Simulation summary

Pt3Co4Nb2 (No. 164) was studied in PBEsol (remark: without LO-TO splitting), where its highest zone-center phonon equals 231 cm⁻¹.
Within HSE06, Nb3Mo2Cu (P4/mmm) (remark: without LO-TO splitting) is found to have a highest zone-center phonon of 252 cm⁻¹.
Experimentally, Si (diamond cubic, Fd-3m) has a highest zone-centre phonon of 520 cm⁻¹ (single crystal, micro-Raman). Within GFN1-xTB (tight binding), Si (No. 12) (remark: without LO-TO splitting) is found to have a highest zone-center phonon of 464 cm⁻¹.
Co7Fe (No. 47) was studied in PET-OMat-S (machine-learned potential) (remark: without LO-TO splitting), where its highest zone-center phonon equals 268 cm⁻¹.
Au2NpGe2 (No. 139) was studied in LDA (remark: not the ground state; without LO-TO splitting), where its highest zone-center phonon equals 292 cm⁻¹.
Within GFN1-xTB (tight binding), Nb9Ti (No. 123) (remark: without LO-TO splitting) is found to have a highest zone-center phonon of 210 cm⁻¹.
RuMoTi2N4 (No. 187) was studied in PBEsol (remark: without LO-TO splitting), where its highest zone-center phonon equals 621 cm⁻¹.
When InN (F-43m) is measured, the highest zone-centre phonon is 457 cm⁻¹ (film, Raman scattering). wurtzite InN (P63mc) (+0.75% biaxial strain in the (0001) plane) was studied in PET-OMat-S (machine-learned potential) (remark: without LO-TO splitting), where its highest zone-center phonon equals 530 cm⁻¹.
Within PBEsol, Pt4ScBa3 (No. 123) (remark: without LO-TO splitting) is found to have a highest zone-center phonon of 212 cm⁻¹.
Within PBEsol, Sn2Y (No. 141) (remark: without LO-TO splitting) is found to have a highest zone-center phonon of 173 cm⁻¹.
Ga4CdS7 (No. 15) was studied in MACE-MPA-0 (machine-learned potential) (remark: without LO-TO splitting), where its highest zone-center phonon equals 373 cm⁻¹.
Within HSE06, Mg5Na (No. 191) (remark: without LO-TO splitting) is found to have a highest zone-center phonon of 308 cm⁻¹.
In4CuIr3La2 (No. 115) was studied in PET-OMat-S (machine-learned potential) (remark: without LO-TO splitting), where its highest zone-center phonon equals 198 cm⁻¹.
Sn6GeC5 (No. 156) was studied in PET-OMat-S (machine-learned potential) (remark: without LO-TO splitting), where its highest zone-center phonon equals 1190 cm⁻¹.
Within PET-OMat-S (machine-learned potential), SnGe3C2 (No. 156) (remark: without LO-TO splitting) is found to have a highest zone-center phonon of 637 cm⁻¹.
Sr2Zn2GeSn (P-6m2) was studied in PBEsol (remark: without LO-TO splitting), where its highest zone-center phonon equals 218 cm⁻¹.
Within PET-OMat-S (machine-learned potential), Ti8Ru3Ag (P4/mmm) (remark: without LO-TO splitting) is found to have a highest zone-center phonon of 330 cm⁻¹.
CoIrSr2Si2 (No. 115) was studied in optB88-vdW (remark: without LO-TO splitting), where its highest zone-center phonon equals 399 cm⁻¹.
Within PET-MAD-S 1.6 (machine-learned potential), Ti8Ge (No. 139) (remark: without LO-TO splitting) is found to have a highest zone-center phonon of 232 cm⁻¹.
NiCaSi2 (No. 166) was studied in PBEsol (remark: without LO-TO splitting), where its highest zone-center phonon equals 339 cm⁻¹.
Ru2RhAl4 (R-3m) was studied in PET-OMat-S (machine-learned potential) (remark: without LO-TO splitting), where its highest zone-center phonon equals 347 cm⁻¹.
Within PET-MAD-S 1.6 (machine-learned potential), Zn6ScY (No. 123) (remark: without LO-TO splitting) is found to have a highest zone-center phonon of 234 cm⁻¹.
Within PET-OMat-S (machine-learned potential), Pt5Si (No. 189) (remark: without LO-TO splitting) is found to have a highest zone-center phonon of 182 cm⁻¹.
Within PBEsol, GaScZn4O7 (No. 194) (remark: without LO-TO splitting) is found to have a highest zone-center phonon of 648 cm⁻¹.